Calculated properties

DFT-PBEsol run on PbSn (No. 22), (100) plane strained biaxially by -0.5% finished: average DOS within approximately ±0.2 eV of the Fermi level = 0.539 states/eV per atom, strain energy per atom = 0.518 meV/atom, average in-plane stress (tensile positive) = -0.487 GPa
DFT (LDA) run on MoS2, sheet, -0.8% uniaxial strain in its plane, at right angles to a shortest lattice vector (remark: without LO-TO splitting) finished: highest phonon wavenumber at q = 0 (without LO–TO splitting) = 480 cm^-1
r2SCAN+rVV10 run on 3R-TaS2 (No. 160), at a pressure of 2 GPa finished: average DOS within approximately ±0.2 eV of the Fermi level = 0.730 states/eV per atom, avg. Fermi velocity vF = 2.774 10⁵ m/s
GFN1-xTB (tight binding) run on ordered Sn0.1Si0.9 (No. 82) finished: transverse sound velocity vt of the polycrystalline aggregate = 3.998 km s⁻¹, elastic Debye temperature θD = 468.6 K
DFT-r2SCAN run on CrOBr, 2D slab, -3% equibiaxial in-plane strain finished: largest atomic spin magnetic moment = 2.878 Bohr magnetons
DFT-PBEsol run on O3-NaRhO2 (No. 166), (0001) plane strained biaxially by -3% finished: a-axis lattice constant = 3.028 Å, unit-cell parameter c = 15.68 Å, density = 6.317 g cm⁻³, nearest-neighbor distance averaged over all atoms = 2.117 Å, shortest center-to-vertex distance in the Na coordination polyhedron = 2.341 Å, distance from Na to its farthest first-shell neighbor = 2.341 Å [experimental value: unstrained NaRhO2 (R-3m): a = 3.097, c = 15.527 Å (diffraction)]
DFT-HSE06 run on Pb2SnTiO6 (No. 14) finished: calculated minimum direct band gap = 2.676 eV
SevenNet-l3i5 (machine-learned potential) run on TiFePd3Ni3 (No. 115) finished: lowest ω_opt(Γ) (< 0 if imaginary) = 86.65 cm^-1
DFT-HSE06 run on NiAs-type MnSe, (0001) plane strained biaxially by +3% finished: calculated band gap Eg = 2.10 eV [experimental value: unstrained MnSe (NaCl type, Fm-3m): band gap = 2.5 eV]
DFT-PBE run on CdSiN2 (No. 156) finished: enthalpy of formation = -0.07 eV/atom
SevenNet-0 (machine-learned potential) run on NiGe2 (No. 64), (001) plane strained biaxially by -2% finished: average volume per atom = 15.1 A^3/atom
rev-vdW-DF2 run on ZnCu2SnO4 (No. 99), at a pressure of 1.5 GPa finished: dilatation ΔV/V = -5.045 %
DFT-PBEsol run on Cs2O6BrCl (No. 8) finished: enthalpy of formation = -0.83 eV/atom
PBE+U run on CaFeV3O10 (No. 2) finished: average volume per atom = 13.5 A^3/atom
PET-OMAD-S (machine-learned potential) run on Ba3Al2Si2 (No. 71) finished: average volume per atom = 30.2 A^3/atom [experimental value: volume = 29.86 Å³/atom (diffraction)]
TPSS run on Pb2Cd2SnSe5 (R3m) finished: CBM effective mass = 0.17 m_e
DFT-PBE run on D03 Fe3Ga finished: average volume per atom = 11.9 A^3/atom [experimental value: Fe3Ga (Pm-3m): volume = 12.67 Å³/atom (diffraction)]
HSE06@PBE run on ordered Ga0.8Al0.2N (No. 82) finished: calculated band gap Eg = 3.51 eV [experimental value: Ga0.8Al0.2N (alloy, P63mc): band gap = 3.81 eV (film, photoluminescence peak)]
PW91 run on hcp Ni finished: average volume per atom = 10.9 A^3/atom [experimental value: Ni (Fm-3m): volume = 10.94 Å³/atom (diffraction)]
DFT-r2SCAN run on ordered AlSb0.25P0.75 (No. 215), +2% [001] uniaxial strain finished: strain energy per atom = 2.402 meV/atom, σ_uniaxial (tensile > 0) = 1.749 GPa
MACE-MPA-0+D3(BJ) (machine-learned potential) run on LuNbO4 (No. 13), (001) plane strained biaxially by +1.5% finished: strain energy per atom = 4.378 meV/atom, average in-plane stress (tensile positive) = 3.795 GPa
GFN1-xTB (tight binding) run on GeSi2 (No. 119), (001) plane strained biaxially by -0.5% finished: lowest ω_opt(Γ) (< 0 if imaginary) = 81.48 cm^-1
rVV10 run on TiSbI (No. 156), at a pressure of 1 GPa finished: average volume per atom = 28.3 A^3/atom
DFT (LDA) run on PtSSe (No. 2), P-1 ordering, 62% unlike pairs (remark: doubtful: it includes the strain energy of another functional's geometry) finished: total-energy difference E − E(ordered C2/m) = -5.355 meV/atom